Calculated properties

## thorium platinum silicide ThPt2Si2 in P4/nmm, #129, -2% (001) biaxial strain
CHGNet 0.3.0 (machine-learned potential) results
remark: without LO-TO splitting
maximum zone-center phonon frequency (no LO-TO splitting): 289 cm⁻¹

## Sr2ZrSnO6 in P4mm
rigid-ion Morse (force field) results
remark: without LO-TO splitting
maximum zone-center phonon frequency (no LO-TO splitting): 918 cm⁻¹

## nickel phosphide Ni3P in Pm-3m, #221
LDA results
remark: without LO-TO splitting
maximum zone-center phonon frequency (no LO-TO splitting): 328 cm⁻¹

## cobalt cadmium boride CoCdB2 in Amm2, #38
MACE-MPA-0 (machine-learned potential) results
remark: without LO-TO splitting
maximum zone-center phonon frequency (no LO-TO splitting): 1092 cm⁻¹

## yttrium indium gallium oxide Y2InGaO6 in P-6m2, #187
MACE-MPA-0 (machine-learned potential) results
remark: without LO-TO splitting
maximum zone-center phonon frequency (no LO-TO splitting): 689 cm⁻¹

## silver indium oxide AgIn3O2 in R-3m, #166
MACE-MPA-0 (machine-learned potential) results
remark: without LO-TO splitting
maximum zone-center phonon frequency (no LO-TO splitting): 465 cm⁻¹

## Ga2MgGeN4 in I-4, #82, ε_biax = +1.5% in the (001) plane, all other strains zero
GGA-PBEsol results
remark: without LO-TO splitting
maximum zone-center phonon frequency (no LO-TO splitting): 667 cm⁻¹

## magnesium cobalt oxide MgCo2O3 in P3m1, #156
GGA-PBE results
remark: not the ground state; without LO-TO splitting
maximum zone-center phonon frequency (no LO-TO splitting): 530 cm⁻¹

## tetragonal NbKO3, -2.4% (001) biaxial strain
PBE+D3(BJ) results
remark: doubtful: it relaxed to a cell whose proportions differ from the given one's by over 8%; without LO-TO splitting
maximum zone-center phonon frequency (no LO-TO splitting): 696 cm⁻¹
expt.: unstrained NbKO3 (orthorhombic perovskite, Amm2): highest zone-centre phonon 600 cm⁻¹ (ceramic, 300 K, Raman)

## Ru, +2.25% (0001) biaxial strain
GGA-PBEsol results
remark: without LO-TO splitting
maximum zone-center phonon frequency (no LO-TO splitting): 271 cm⁻¹

## rock-salt TiN in Fm-3m
GGA-PBEsol results
remark: without LO-TO splitting
maximum zone-center phonon frequency (no LO-TO splitting): 537 cm⁻¹

## CaF2-type CoSi2, 6 GPa
GGA-PBEsol results
remark: without LO-TO splitting
maximum zone-center phonon frequency (no LO-TO splitting): 364 cm⁻¹

## hafnium tungsten oxide HfWO4 in P4/mmm, #123
GGA-PBE results
remark: without LO-TO splitting
maximum zone-center phonon frequency (no LO-TO splitting): 632 cm⁻¹

## CaGa2P2 in P63/mmc, at 2 GPa
LDA results
remark: without LO-TO splitting
maximum zone-center phonon frequency (no LO-TO splitting): 338 cm⁻¹

## CdPbSeTe in R3m, #160, -0.8% strain applied along the [0001] axis
LDA results
remark: without LO-TO splitting
maximum zone-center phonon frequency (no LO-TO splitting): 134 cm⁻¹

## VTiSi in F-43m
r²SCAN results
remark: doubtful; without LO-TO splitting
maximum zone-center phonon frequency (no LO-TO splitting): 316 cm⁻¹